- HfPdIn (10-10) [P-62m], d_slab = 19.7 Å: LDA E_vac − E_F 4.1 eV
- Sr2SiGeF2 [Cm]: LDA directionally averaged hole effective mass (harmonic mean) 0.997 m_e
- Hf2Ti2N3 [C2/m], (001) surface, 15.2 Å film: OFR2 (remark: doubtful: it includes the strain energy of another functional's geometry) surface energy per unit area 2.2 J/m²
- BaSbAsO6 [P312], neutral H interstitial, 27-atom cell: LDA total spin moment per cell 0.988 μ_B, highest spin moment of any atom 0.213 μ_B
- B20 RuGe [P213], C_Ge defect, 1 out of 16: LC-ωPBE calculated maximum bandgap in the neighbourhood of the Fermi energy 4.655 eV, calculated E_gap (HOMO-LUMO) 4.655 eV [observed: undoped RuGe (B20 cubic, P213): band gap = 0.15 eV (ceramic, electrical resistivity)]
- Pb2STe [R3m], (11-20) surface, 8.5 Å film: PBEsol calculated E_g (direct) 1.249 eV
- Pb2CdS3 [Cmcm]: HSE12 calculated band-gap energy 1.3 eV
- Sr6Se2TeS3 [Cm]: HSE06 calculated band-gap energy 2.8 eV
- BaPt2In [P63/mmc], Rb_Ba defect, 1 out of 8: HSE06 density of electronic states g(E) within roughly 0.4 eV on either side of the Fermi level 0.331 states/eV per atom
- V2Mo2S4TeSe3 [Pm]: HSE06+D3(BJ) calculated band-gap energy 0.0 eV
- quadruple perovskite YCr4Cu3O12, Y_Cu (q = 0) defect, 40 atoms per supercell: r2SCAN (remark: doubtful) mean radial shift ⟨Δr⟩ of the defect's first neighbours (negative if inward) 0.170 Å, maximum change in position of a host atom 0.177 Å
- Fe3Al2Ge [P63/mmc], Ni_Fe defect, 1 out of 18: r2SCAN unit-cell edge length a 4.869 Å, unit cell dimension c 7.549 Å, average distance from the impurity site to the 12 nearest atoms 2.610 Å, per-atom volume change ΔV/V_0 -0.269 %
- CaLa2Zn [P4/mmm], N_i (q = 0) defect, 32-atom simulation cell, with respect to the elemental phases: HSE06 (remark: doubtful: it includes the strain energy of another functional's geometry) formation enthalpy -2.2 eV
- Ti5IrGa2 (100) [I4/mmm], d_slab = 9.0 Å: r2SCAN calculated band-gap energy 0.0 eV
- L12 AuCu3: r2SCAN density of electronic states g(E) within roughly 0.4 eV on either side of the Fermi level 0.271 states/eV per atom
- MgZnGa [C2/m]: r2SCAN+SOC density of electronic states g(E) within roughly 0.4 eV on either side of the Fermi level 0.284 states/eV per atom